Computed values

## ZrSi4C5 (R3m, No. 160)
GFN1-xTB (tight binding) results
atomic volume: 12.4 Å^3/atom

## CsCl-type NbRu
GGA-PBE results
atomic volume: 15.9 Å^3/atom
lab value: volume 16.14 Å³/atom (diffraction)

## cubic GeS (Fm-3m, No. 225)
GGA-PBE results
atomic volume: 20.3 Å^3/atom
lab value: GeS (Pnma): volume 20.54 Å³/atom (diffraction)

## NbSi2CGe2 (Imm2, No. 44)
PET-OMat-S (machine-learned potential) results
atomic volume: 17.9 Å^3/atom

## RuBr3 (P63/mcm, No. 193), (0001)-plane biaxial strain: +2.4%
LDA results
atomic volume: 24.1 Å^3/atom
lab value: unstrained RuBr3 (P63/mcm): volume 26.69 Å³/atom (293 K, diffraction)

## CdZnO2 (P3m1, No. 156), (0001)-plane biaxial strain: -1%
GGA-PBEsol results
atomic volume: 13.8 Å^3/atom

## TaNbC2 (C2/m, No. 12), R-3m configuration
GGA-PBE results
atomic volume: 11.2 Å^3/atom

## TaSiC2 (P3m1, No. 156)
MACE-MPA-0 (machine-learned potential) results
atomic volume: 12.3 Å^3/atom

## HfMoN2 (P-6m2), -2% biaxial strain in the (0001) plane
GGA-PBE results
atomic volume: 10.7 Å^3/atom

## theta-Al2O3, (001)-plane biaxial strain: -2%
rigid-ion Morse (force field) results
atomic volume: 8.7 Å^3/atom
lab value: unstrained Al2O3 (C2/m): volume 9.37 Å³/atom (diffraction)

## Ge3Si7 (Cm), +1% biaxial strain in the (100) plane
Tersoff (force field) results
atomic volume: 21.1 Å^3/atom

## YAu2Tl (Fm-3m, No. 225), at p = 0.5 GPa
PET-OMat-S (machine-learned potential) results
atomic volume: 22.2 Å^3/atom